DFT results

Cu2CdSiS2Te2 (Fmm2), (110) surface, 14.4 Å film by HSE06 hybrid DFT => calculated smallest direct gap 1.699 eV
BaZrN2, (100) film, thickness ≈ 10 Å, Pb substituted for the outermost Ba by vdW-DF3-opt1 => calculated smallest direct gap 1.314 eV
monoclinic hafnium oxide (100) surface (P2_1/c), 10.0 Å slab by DFT (PBEsol) => calculated smallest direct gap 3.648 eV; vs observed: bulk HfO2 (monoclinic, P21/c): smallest direct gap = 5.61 eV (powder, 300 K, diffuse reflectance)
Ba2HfO4 (I4/mmm), (001) surface, 6.7 Å film by PBE0@PBE => calculated smallest direct gap 4.703 eV
CuGa2AsTe2, (100) film, ~10 Å thick, indexed on the ordered crystal's axes, outermost As replaced by P by HISS => calculated smallest direct gap 0.661 eV
magnesium sesquicarbide (100) surface (C2/m), 9.3 Å slab by N12-SX => calculated smallest direct gap 1.859 eV
Sc4C2SSe (11-20) surface (P-6m2), 8.6 Å slab by DFT (PBEsol) => calculated smallest direct gap 0.328 eV
HfS2Br2 (C2/m), sheet, number of layers: 2 by HSE12 => calculated smallest direct gap 3.044 eV
CaAg2S2 (11-20) surface (P-3m1), 4.1 Å slab by r2SCAN+SOC => calculated smallest direct gap 1.548 eV
Al2AsBi (I-42d), (110) surface, 8.5 Å film by rev-vdW-DF2 => calculated smallest direct gap 1.166 eV
Rb2TlBr3 (100) surface (Immm), 9.5 Å slab by HSE12 => calculated smallest direct gap 4.761 eV
InSbS4 (P2/m), sheet, 2 layers by GLLB-SC => calculated smallest direct gap 1.494 eV
YGe2NbO6 (010) surface (Amm2), 9.3 Å slab by HSE06 hybrid DFT => calculated smallest direct gap 3.993 eV
In2O3 (C2/m), (001) surface, 6.6 Å film by DFT (PBEsol) => calculated smallest direct gap 1.016 eV; vs observed: bulk In2O3 (cubic, Ia-3): band gap = 2.8 eV
Hf3Zr2S2Se8 (Cm) by r2SCAN+rVV10 => calculated smallest direct gap 0.961 eV
Mg2Cd2S3Se (010) surface (Cm), 8.2 Å slab by sX-LDA => calculated smallest direct gap 2.870 eV
InGaPSb (11-20) surface (P3m1), 8.4 Å slab by DFT-LDA => calculated smallest direct gap 1.024 eV
Pb5SSe3Te (Cm), (010) surface, 4.3 Å film by HISS => calculated smallest direct gap 2.224 eV
AgInP2Se6 (P-31c), sheet, number of layers: 2 by HSE06+D3 => calculated smallest direct gap 1.965 eV
In4P3As (R3m), (11-20) surface, 4.2 Å film by HSE12 => calculated smallest direct gap 2.719 eV
ScBi2AlO6 (010) surface (P2_1/c), 11.2 Å slab by HSE06 hybrid DFT => calculated smallest direct gap 3.614 eV
ScAgSnS3 (Cmcm) by HISS => calculated smallest direct gap 2.182 eV
orthorhombic lead chloride (110) surface, 3.6 Å slab by HSEsol => calculated smallest direct gap 4.410 eV; vs observed: bulk PbCl2 (orthorhombic, Pnma): band gap = 4.88 eV (298 K)
YAl3O6, (100) film, ~10 Å thick, indexed on the ordered crystal's axes, outermost Al replaced by Lu by HSE06 hybrid DFT => calculated smallest direct gap 1.441 eV
RhAsTe (001) surface (P2_13), 12.3 Å slab by HSEsol => calculated smallest direct gap 0.590 eV
Ra2TeF2 (100) surface (I4/mmm), 8.9 Å slab by HSE12s => calculated smallest direct gap 0.838 eV
Rb2PtAs2 (100) surface (Cmcm), 13.2 Å slab by HSE06 hybrid DFT => calculated smallest direct gap 0.801 eV
Cd4HgS4Se (Imm2) by HISS => calculated smallest direct gap 1.782 eV, hole mass (harmonic mean over directions) 0.418 m_e
CsAuC2 (P4/mmm), (110) surface, 13.4 Å film by r2SCAN+rVV10+SOC => calculated smallest direct gap 1.547 eV
Cs2BaSn2S4 (C2/m), (010) surface, 6.2 Å film by HISS => calculated smallest direct gap 2.621 eV
CsInBiH (P3m1) by HSE06 hybrid DFT => calculated smallest direct gap 0.424 eV
ScPb2BiO6 (010) surface (P2_1/c), 5.8 Å slab by N12 => calculated smallest direct gap 1.746 eV